Calculated properties

Within PBE, In₄AsPSb₂ (Pm, No. 6) (-2% uniaxial strain along [100]) is found to have a lattice constant a of 6.201 Å, a lattice constant b of 4.522 Å, a lattice constant c of 9.079 Å, a density of 5.275 g/cm³, a mean distance to the nearest neighbour of 2.676 Å and a shortest distance from In to its first shell of neighbours of 2.588 Å.

Within WC, CoCuAl (P3m1, No. 156) is found to have a density of states within about 0.2 eV of the Fermi level of 0.867 states/eV per atom, a mean Fermi velocity of 2.603 10⁵ m/s, a spin polarisation near the Fermi level of -41.52 % and a largest spin moment on one atom of 0.880 μB.

In₂O (indium suboxide) (Pn3̄m, No. 224) (at 2 GPa) was studied in r²SCAN+D3(BJ), where its computed band gap equals 0.00 eV.

Within PBE, NiBi₂SnO₆ (R3, No. 146) is found to have a magnetic moment of 0.20 μB/atom.

Within LDA, Ti (Fm-3m) is found to have a volume of 16.0 Å³/atom. Experimentally, Ti (P63/mmc) has a volume of 17.64 Å³/atom (diffraction).

Within PBE, WNbCN (P4/mmm) is found to have a density of states within about 0.2 eV of the Fermi level of 0.553 states/eV per atom.

Within Stillinger-Weber (force field), Cd₂HgTe₃ (I4̄m2, No. 119) is found to have a lowest optical phonon at the zone centre (negative if imaginary) of 51.93 cm⁻¹.

Within PBE, AgAlTe2 (I-42d) (-0.8% biaxial strain in the (001) plane) is found to have a lowest optical phonon at the zone centre (negative if imaginary) of 31.47 cm⁻¹.

A free-standing 2D crystal of TaMoSe₄ was studied in LDA, where its work function equals 5.68 eV.

NaGa₄ (I4/mmm, No. 139) (-1.2% biaxial strain in the (001) plane) was studied in LDA, where its density of states within about 0.2 eV of the Fermi level equals 0.209 states/eV per atom.

Within PBEsol, rock-salt VO (Fm-3m) (-3% biaxial strain in the (110) plane) is found to have a density of 6.156 g/cm³, a mean distance to the nearest neighbour of 2.032 Å, a shortest distance from V to its first shell of neighbours of 2.032 Å, a longest distance from V to its first shell of neighbours of 2.115 Å and a strain normal to the (110) plane of 4.320 %. Experiment gives unstrained VO (rock salt, Fm-3m) a density of 5.55 g/cm³ (298.15 K, highly defective lattice, about 15% below X-ray density, pyknometry).

Within PBEsol, K₂HfF₆ (potassium hexafluorohafnate) (C2/c, No. 15) (+1% biaxial strain in the (001) plane) (remark: doubtful) is found to have a hole mass (harmonic mean over directions) of 8.180 m_e.